Calculated properties

Formula, Space group, Case, Theory, Result, measured
Ga5AlSb5As, P3m1, -, LDA, formation enthalpy -0.15 eV/atom, -
SnCsCl2Br, No. 8, -, SOGGA, computed smallest valence-to-conduction band gap at the same k-point 1.121 eV, "SnCsCl2Br (alloy, Pm-3m): band gap 2.42 eV (diffuse reflectance)"
FeBaO3, No. 221, (001) plane strained biaxially by -2.25%, LDA+U, average DOS within approximately ±0.2 eV of the Fermi level 0.153 states/eV per atom; spin polarization P close to the Fermi level 74.58 %; largest single-site spin moment (m_max) 3.589 μ_B; energy difference ΔE with respect to the unstrained lattice 11.98 meV atom⁻¹; average of the two in-plane principal stresses (tension taken as positive) -7.385 GPa, -
AuNa4I2Cl, No. 10, -, MACE-MPA-0+D3(BJ) (machine-learned potential), lowest ω_opt(Γ) (< 0 if imaginary) 28.86 cm⁻¹, -
Zn3Rh2IrZr3, No. 189, -, MACE-MPA-0 (machine-learned potential), elastic stiffness coefficient c44 53.97 GPa; ν_H 0.397; polycrystalline longitudinal elastic wave velocity v_l 4.223 km s⁻¹; v_t (polycrystal) 1.747 km s⁻¹; Debye temperature derived from elastic moduli 227.9 K, -
HfSiC2, No. 156, uniaxially strained by -1% along [0001], r2SCAN, energy difference ΔE with respect to the unstrained lattice 0.746 meV atom⁻¹; uniaxial stress (tension positive) -1.751 GPa, -
Al4In2AsP3Sb2, No. 5, -, r2SCAN, lowest ω_opt(Γ) (< 0 if imaginary) 56.88 cm⁻¹, -
Al3InN3As, No. 6, -, r2SCAN, "⟨d_NN⟩ (As site, 4-fold coordination) 2.356 angstrom", -
NbTl3O4, No. 44, 4 GPa, r2SCAN, computed energy band gap 2.43 eV, -
Sc2TeS, No. 194, -, PET-MAD-S 1.6 (machine-learned potential), formation enthalpy -1.77 eV/atom, -
ZnSi, No. 166, in the unit cell of ZnAl, LDA, average DOS within approximately ±0.2 eV of the Fermi level 0.382 states/eV per atom, -
LaZrCo2Pb2, P-3m1, -, HSE06, formation enthalpy -0.15 eV/atom, -
CuRuScMg, No. 216, -, HSE12s, average DOS within approximately ±0.2 eV of the Fermi level 0.242 states/eV per atom; mean carrier speed at the Fermi energy 5.796 10⁵ m/s, -
MgSiF6, No. 225, -, PBEsol, computed smallest valence-to-conduction band gap at the same k-point 7.473 eV, -
Ag2InBS4, I-4, on the lattice of Ag2GaBS4, HSE06, computed energy band gap 2.45 eV, -
Cr2WTa, No. 225, -, LDA, lowest ω_opt(Γ) (< 0 if imaginary) 180.3 cm⁻¹, -